DFT results

crystal, space group, system, measured, theory, remark, highest zone-center phonon frequency [cm⁻¹]
CsRbZn2P2, "P-3m1, No. 164", -, -, PBEsol, without LO-TO splitting, 317
Ti2BN, "Cmcm, No. 63", +1.5% shear strain between [100] and [010], -, r2SCAN, without LO-TO splitting, 808
Zr6C5, C2/m, -, -, MACE-MPA-0 (machine-learned potential), without LO-TO splitting, 629
tetradymite-type Bi2Te2Se, "R-3m, No. 166", -1.5% uniaxial strain along [1-100], "unstrained Bi2Te2Se (R-3m): highest zone-centre phonon 157.7 cm⁻¹ (8 K, Raman scattering)", r2SCAN+D3(BJ), without LO-TO splitting, 157
wurtzite InP, P63mc, +1.5% uniaxial strain along [1-100], "unstrained InP (zinc blende (B3), F-43m): highest zone-centre phonon 306.9 cm⁻¹ (confocal micro-Raman)", Vashishta (force field), without LO-TO splitting, 354
ZrPtSi2, "R-3m, No. 166", -, -, PBEsol, without LO-TO splitting, 345
CaHfO3 (calcium hafnium oxide), "R-3c, No. 167", -, -, PBEsol, without LO-TO splitting, 815
RbKAlF5, "Pmmm, No. 47", -, -, SevenNet-0 (machine-learned potential), without LO-TO splitting, 598
RbNaIn2Br4, "P2/m, No. 10", -, -, HSE06, without LO-TO splitting, 113
IrGaGe, F-43m, -, -, vdW-DF3-opt2, without LO-TO splitting, 173
HfNiSi, "I4/mmm, No. 139", -, -, PBEsol, without LO-TO splitting, 390
LuNbO4 (lutetium orthoniobate), "F-43m, No. 216", -, -, r2SCAN, without LO-TO splitting, 968
Sc4Zr2Bi2ON, "I4/mmm, No. 139", -, -, r2SCAN, without LO-TO splitting, 465
B2AsN, "P-4m2, No. 115", +1.5% biaxial strain in the (001) plane, -, rev-vdW-DF2, without LO-TO splitting, 822
SrCuSi, "P6_3/mmc, No. 194", -, -, r2SCAN, without LO-TO splitting, 304
AgInCl4, "I-4, No. 82", on the lattice of NaInCl4, -, r2SCAN, without LO-TO splitting, 318
rhombohedral La2MnNiO6, "R-3, No. 148", -, -, r2SCAN, without LO-TO splitting, 662
Ge2NiF6, "P-3, No. 147", -, -, rVV10, doubtful: the cell may not be fully relaxed; without LO-TO splitting, 437
Nb2Ru4Mo3, "P-3m1, No. 164", -, -, PBEsol, without LO-TO splitting, 226
SrCdF4, "I4_1/a, No. 88", on the lattice of SrZnF4, -, r2SCAN, without LO-TO splitting, 397
Cs2AuF, "R-3m, No. 166", -, -, HSE06, without LO-TO splitting, 134
Ba3InO, Pm-3m, -, -, SevenNet-l3i5 (machine-learned potential), without LO-TO splitting, 101
Cs2CaCdSb2, "P-4m2, No. 115", -, -, PET-OMAD-S (machine-learned potential), without LO-TO splitting, 199
TaRhRu2, "I-4m2, No. 119", -, -, PBEsol, without LO-TO splitting, 209
K2NiF4-type calcium orthosilicate, "I4/mmm, No. 139", +2% biaxial strain in the (100) plane, -, rigid-ion Morse (force field), without LO-TO splitting, 834
CdHg5Te6, "P3m1, No. 156", -, -, r2SCAN, without LO-TO splitting, 146
MgMn4Sn, "F-43m, No. 216", -, -, r2SCAN, without LO-TO splitting, 331
Rb4Au4Se2TeS, "Imm2, No. 44", at 2 GPa, -, PBEsol, without LO-TO splitting, 341
VAs4, "C2/c, No. 15", -, -, r2SCAN, without LO-TO splitting, 308
CaSn2N2, "R-3m, No. 166", -, -, rev-vdW-DF2, without LO-TO splitting, 531
TiAu2Zn, "P4/mmm, No. 123", -, -, PBEsol, without LO-TO splitting, 234
TiP (titanium(III) phosphide), "Fm-3m, No. 225", on the lattice of AlP, -, LDA, without LO-TO splitting, 325